Simulation summary

With hybrid DFT (HSE06), we obtain for cubic pyrochlore Ta2Ca2O7 a lattice thermal conductivity along the most conductive direction at room temperature from the Boltzmann transport equation with HSE06 of 3.20 W m-1 K-1.

With HSE06+D3, we obtain for ilmenite-type LiAsO3 (temperature: 300) a lattice thermal conductivity along the most conductive direction at room temperature from the Boltzmann transport equation with HSE06 of 33.12 W m-1 K-1, an average isotopically pure lattice thermal conductivity at room temperature (BTE, HSE06) of 25.36 W m-1 K-1, a relative contribution of four-phonon processes to the scattering of heat-carrying modes at room temperature, from the Boltzmann transport equation with HSE06 of 5.9 %, a MFP below which phonons contribute 50% of κ_lat at room temperature (HSE06, BTE) of 61.3 nm, a BTE-calculated a-axis lattice thermal conductivity κL at room temperature at the HSE06 level of 33.12 W m-1 K-1 and a HSE06 phonon thermal conductivity in the b direction at room temperature from Boltzmann transport theory of 33.12 W m-1 K-1.

With hybrid DFT (HSE06), we obtain for monoclinic GaInAg2O4 (C2/m) (temperature: 300) a lattice thermal conductivity along the most conductive direction at room temperature from the Boltzmann transport equation with HSE06 of 21.57 W m-1 K-1, an average isotopically pure lattice thermal conductivity at room temperature (BTE, HSE06) of 13.99 W m-1 K-1, a relative contribution of four-phonon processes to the scattering of heat-carrying modes at room temperature, from the Boltzmann transport equation with HSE06 of 15.0 %, a MFP below which phonons contribute 50% of κ_lat at room temperature (HSE06, BTE) of 105.4 nm, a BTE-calculated a-axis lattice thermal conductivity κL at room temperature at the HSE06 level of 20.87 W m-1 K-1 and a HSE06 phonon thermal conductivity in the b direction at room temperature from Boltzmann transport theory of 9.68 W m-1 K-1.

Calculations on triclinic Cu2MgP2O8 (P-1) (temperature: 300) with hybrid DFT (HSE06) (remark: without scattering by spins) yield a lattice thermal conductivity along the most conductive direction at room temperature from the Boltzmann transport equation with HSE06 of 4.02 W m-1 K-1, an average isotopically pure lattice thermal conductivity at room temperature (BTE, HSE06) of 2.75 W m-1 K-1, a BTE-calculated a-axis lattice thermal conductivity κL at room temperature at the HSE06 level of 3.49 W m-1 K-1, a HSE06 phonon thermal conductivity in the b direction at room temperature from Boltzmann transport theory of 2.59 W m-1 K-1 and a lattice part of the thermal conductivity parallel to c at room temperature (Boltzmann transport theory, HSE06 hybrid DFT) of 2.76 W m-1 K-1.

Experimentally, FeBiO3 (R3c) has a thermal conductivity of 2.17 W/(m K) (295 K, optothermal Raman thermometry). Calculations on rhombohedral FeBiO3 (temperature: 300) with hybrid DFT (HSE06) (remark: without scattering by spins) yield a lattice thermal conductivity along the most conductive direction at room temperature from the Boltzmann transport equation with HSE06 of 3.52 W m-1 K-1, an average isotopically pure lattice thermal conductivity at room temperature (BTE, HSE06) of 3.41 W m-1 K-1, a BTE-calculated a-axis lattice thermal conductivity κL at room temperature at the HSE06 level of 3.52 W m-1 K-1, a HSE06 phonon thermal conductivity in the b direction at room temperature from Boltzmann transport theory of 3.52 W m-1 K-1 and a lattice part of the thermal conductivity parallel to c at room temperature (Boltzmann transport theory, HSE06 hybrid DFT) of 3.17 W m-1 K-1.

With hybrid DFT (HSE06), we obtain for cubic spinel In2ZnO4 a lattice thermal conductivity along the most conductive direction at room temperature from the Boltzmann transport equation with HSE06 of 17.09 W m-1 K-1.

Calculations on trigonal Zn3CdS4 (P3m1) with hybrid DFT (HSE06) yield a lattice thermal conductivity along the most conductive direction at room temperature from the Boltzmann transport equation with HSE06 of 14.38 W m-1 K-1.

Calculations on cubic SrGeO3 (Pm-3m) with hybrid DFT (HSE06) yield a lattice thermal conductivity along the most conductive direction at room temperature from the Boltzmann transport equation with HSE06 of 8.69 W m-1 K-1.